Simulation summary

At the r2SCAN+rVV10 level, La3SiCl3 (I4132) shows a compression modulus of 36 GPa.
According to r2SCAN, the scheelite-type TbVO₄ (001) surface has a ΔE_ads(H₂O) at a metal/metalloid cation site of -1.07 eV, a ΔE_ads(NH₃) at a metal/metalloid cation site of -1.02 eV and a H₂O adsorption energy minus NH₃ adsorption energy on a metal/metalloid cation of -0.06 eV.
According to r2SCAN+rVV10, the GaSiSe (0001) surface (R-3m, no. 166) has a valence band maximum below the vacuum level of 5.73 eV.
At the r2SCAN+rVV10 level, SrSn₂P₂ (R-3m, no. 166) shows a G of 38 GPa and a Young's modulus (Y) of 91 GPa.
At the HSE06 level, Zn₃Te₂Se (Cc, no. 9) shows a net magnetic moment μ of 0.00 μB per atom.
According to r2SCAN, Lu₄Ti₃O₁₂ (P-1, no. 2) has an enthalpy of formation of -3.63 eV atom⁻¹.
At the r2SCAN level, La₂Al₃ (Cmce, no. 64) shows a mass density of 4.65 g/cm³, a formation energy ΔE_cp relative to the most competing phases of 40 meV atom⁻¹, a cohesive energy per atom of 4.20 eV atom⁻¹ and an electronic density of states at the Fermi level N(E_F) of 0.69 per eV per atom.
At the r2SCAN level, CaNiF₆ (R-3, no. 148) shows an enthalpy of formation of -2.69 eV atom⁻¹.
At the r2SCAN+rVV10 level, BaAg2BiSb (P4/nmm) shows a G of 22 GPa and a Young's modulus (Y) of 58 GPa.
According to r2SCAN+rVV10, Cu6TaNbTe8 (P-4m2) has a G of 25 GPa and a Young's modulus (Y) of 62 GPa.
At the r2SCAN level, the ZrOs₂ (11-20) surface (P6₃/mmc, no. 194) shows a vacuum work function of 4.49 eV.
According to HSE06, Sr₂ScGaO₅ (Ima2, no. 46) has a computed E_g (direct) of 4.50 eV.
At the r2SCAN level, the (10-12) surface of MnCo3Ge2 (P-3m1) shows a vacuum work function of 4.64 eV.
At the r2SCAN+rVV10 level, the (01-12) surface of Ag3BiSe3 (R3c) shows a specific surface energy of 0.43 J m-2.
At the r2SCAN+rVV10 level, GeTe₃ (P1, no. 1) shows a computed E_g of 0.00 eV.
At the r2SCAN level, the Al₈BC₅ (0001) surface (R-3m, no. 166) shows a specific surface energy of 1.23 J m-2.
According to r2SCAN+rVV10, BaCu (R-3m) has a net magnetic moment μ of 0.00 μB per atom.
At the r2SCAN+rVV10 level, CaVO₂ (R-3m, no. 166) shows a maximum local magnetic moment of 2.11 Bohr magnetons, a magnetization of 0.00 T and a magnetic energy difference ΔE = E_other − E_FM (lowest-energy other order) of -186 meV per magnetic atom.
At the r2SCAN level, MgAl₂GeN₄ (Pmn2₁, no. 31) shows an E_ST(h⁺) of 0.235 eV and a STH level depth of 0.88 eV.
According to HSE06, PbB₄O₇ (Pmn2₁, no. 31) has a V/N of 8.6 Å³ per atom. As measured, it has a volume of 8.58 Å³/atom (293 K, diffraction).
According to RPBE, the (100) surface of Pd5GaAs (P4/mmm) has a hydrogen adsorption energy calculated with the RPBE functional of -0.03 eV.
According to r2SCAN, LuYO2(O2) (Cm) has a V/N of 12.5 Å³ per atom.
According to r2SCAN+rVV10, P4Se3S3 (Pmc21) has a V/N of 21.7 Å³ per atom.
At the r2SCAN level, MnAu (P4/mmm, no. 123) shows a G of 38 GPa and a Young's modulus (Y) of 104 GPa.